{"formula": "tetragonal CsMnSe2", "sg": "I-4m2", "xc": "r2SCAN", "volumetric mass density [g cm⁻³]": 4.692, "average distance from each atom to its closest neighbor [Å]": 2.770, "lattice parameter a [Å]": 4.038, "c [Å]": 15.01, "average distance from the Cs site to its 8 nearest neighbors [Å]": 3.693}
{"formula": "rhombohedral Mg3Pd3In", "sg": "R-3m", "xc": "r2SCAN", "volumetric mass density [g cm⁻³]": 6.625, "average distance from each atom to its closest neighbor [Å]": 2.740, "lattice parameter a [Å]": 8.965, "c [Å]": 5.478, "average distance from the Pd site to its 8 nearest neighbors [Å]": 2.743}
{"formula": "CdP4", "sg": "P21/c", "xc": "r2SCAN", "volumetric mass density [g cm⁻³]": 3.793, "average distance from each atom to its closest neighbor [Å]": 2.276, "lattice parameter a [Å]": 5.289, "cell parameter along the b axis [Å]": 5.176, "c [Å]": 7.661, "conventional unit cell angle β [degrees]": 99.39, "lab value": "density = 3.9 g/cm³ (monoclinic), a = 5.27, b = 5.19, c = 7.66 Å (X-ray diffraction, on the paper's own axes)"}
{"formula": "orthorhombic SrMgS4", "sg": "I222", "xc": "r2SCAN", "volumetric mass density [g cm⁻³]": 2.998, "average distance from each atom to its closest neighbor [Å]": 2.328, "lattice parameter a [Å]": 5.154, "cell parameter along the b axis [Å]": 6.758, "c [Å]": 7.638, "avg. 1NN shell distance (S site) [Å]": 2.113}
{"formula": "orthorhombic ScInZr2O4", "sg": "Cmmm", "xc": "r2SCAN", "volumetric mass density [g cm⁻³]": 6.393, "average distance from each atom to its closest neighbor [Å]": 2.183, "lattice parameter a [Å]": 6.801, "cell parameter along the b axis [Å]": 10.15, "c [Å]": 3.056, "average distance from the O site to its 6 nearest neighbors [Å]": 2.384}
{"formula": "tetragonal Ti5Re3", "sg": "P4/mmm", "xc": "r2SCAN", "volumetric mass density [g cm⁻³]": 10.55, "average distance from each atom to its closest neighbor [Å]": 2.650, "lattice parameter a [Å]": 3.156, "c [Å]": 12.61, "average distance from the Re site to its 8 nearest neighbors [Å]": 2.673}
{"formula": "monoclinic Fe8CoNi3", "sg": "C2/m", "xc": "PBEsol", "volumetric mass density [g cm⁻³]": 8.502, "average distance from each atom to its closest neighbor [Å]": 2.427, "lattice parameter a [Å]": 7.967, "cell parameter along the b axis [Å]": 7.963, "c [Å]": 4.648, "conventional unit cell angle β [degrees]": 115.4}
{"formula": "rhombohedral CaCd2Zn2Te5", "sg": "R3m", "xc": "HSE06", "volumetric mass density [g cm⁻³]": 5.002, "average distance from each atom to its closest neighbor [Å]": 2.756, "lattice parameter a [Å]": 4.552, "c [Å]": 57.36, "average distance from the Ca site to its 4 nearest neighbors [Å]": 3.008}
{"formula": "monoclinic ScHfTi2O4", "sg": "P2/m", "xc": "r2SCAN", "volumetric mass density [g cm⁻³]": 7.574, "average distance from each atom to its closest neighbor [Å]": 2.162, "lattice parameter a [Å]": 5.176, "cell parameter along the b axis [Å]": 3.034, "c [Å]": 5.640, "conventional unit cell angle β [degrees]": 108.4}
{"formula": "monoclinic In3Al2Bi2", "sg": "C2/m", "xc": "PBEsol", "volumetric mass density [g cm⁻³]": 7.604, "average distance from each atom to its closest neighbor [Å]": 2.870, "lattice parameter a [Å]": 15.42, "cell parameter along the b axis [Å]": 5.158, "c [Å]": 4.487, "conventional unit cell angle β [degrees]": 92.58}
{"formula": "orthorhombic In4AlP4Bi", "sg": "Imm2", "xc": "r2SCAN", "volumetric mass density [g cm⁻³]": 5.090, "average distance from each atom to its closest neighbor [Å]": 2.555, "lattice parameter a [Å]": 4.219, "cell parameter along the b axis [Å]": 4.220, "c [Å]": 30.02, "average distance from the Bi site to its 4 nearest neighbors [Å]": 2.828}
{"formula": "orthorhombic Zn2CdSe3", "sg": "Cmc21", "xc": "r2SCAN", "volumetric mass density [g cm⁻³]": 5.400, "average distance from each atom to its closest neighbor [Å]": 2.488, "lattice parameter a [Å]": 12.33, "cell parameter along the b axis [Å]": 7.124, "c [Å]": 6.721, "Cd–neighbour distance averaged over the 4 closest atoms [Å]": 2.654}